Pt5Ga2Al in No. 55
functional: r2SCAN
shear modulus: 56.8 GPa
Young's modulus E: 156 GPa

Tb2FeGa6 in No. 225
functional: r2SCAN
remark: 4f moments left out
site magnetic moment (max.): 2.38 μ_B
saturation magnetization: 0.16 T
absolute value of the spin polarization at E_F: 27 %
magnetic energy difference ΔE = E_other − E_FM (lowest-energy other order): 17 meV per magnetic atom

Ni2InSbO6 in No. 146
functional: r2SCAN
crystallographic density D_x: 6.77 g/cm³
decomposition energy ΔE_d (compound minus competing phases): 5 meV atom⁻¹
atomization energy per atom: 4.63 eV per atom

ReAlGe in No. 107
functional: HSE06
calculated lowest direct bandgap: 1.12 eV

Mn23C6 in No. 225
functional: r2SCAN+DMFT at 600 K with a fixed double counting
percentage of magnetic-ion-derived states at the poorer edge of the DMFT gap E_g, reported as 0 if E_g is zero or set by a wide band: 0.00 %
mean long-time local moment on manganese in dynamical mean-field theory: 0.90 μ_B

Co3TeO6 in No. 15
functional: r2SCAN+U
formation energy: -1.3 eV per atom

(310) cubic perovskite KSnCl3 surface
functional: r2SCAN+rVV10
remark: perhaps lowered by a distortion
surface energy γ: 0.0 J m⁻²

BaLu2Te4 in No. 62
functional: r2SCAN
magnetic moment per atom: 0.0 μ_B/atom

Mn2FeTaO6 in No. 146
functional: r2SCAN+U
crystallographic density D_x: 6.59 g/cm³
decomposition energy ΔE_d (compound minus competing phases): 29 meV atom⁻¹

monoclinic VTe2 in No. 12
functional: r2SCAN+rVV10
remark: the magnetic order is undecided
magnetic moment per atom: 0.5 μ_B/atom

(100) C6H14N4 surface in No. 15
functional: r2SCAN+rVV10
valence band maximum below the vacuum level: 4.0 eV

CdGaPS in R3m, (01-15) surface
functional: r2SCAN
remark: may be polar
surface energy γ: 0.8 J m⁻²

CaGa in Cmcm
functional: the RPA on formation and cohesion (on r2SCAN's orbitals)
RPA energy of formation ΔE_f: -0.46 eV per atom
cohesive energy in the random-phase approximation: 2.60 eV per atom

dehydroxylated pyrophyllite (Al2Si4O11) in P-1
functional: r2SCAN+rVV10
average volume per atom: 13 Å³/atom
experiment: volume 13.06 Å³/atom (diffraction)

cubic antiperovskite Ca3AsN
functional: diffusion Monte Carlo on cohesion (with LDA's fixed nodes, against r2SCAN)
ΔE_coh (DMC − DFT): -0.23 eV per atom

Ta2FeB2 in P4/mbm
functional: r2SCAN
site magnetic moment (max.): 2.19 μ_B
saturation magnetization: 0.00 T
absolute value of the spin polarization at E_F: 0.00 %
magnetic energy difference ΔE = E_other − E_FM (lowest-energy other order): -52 meV per magnetic atom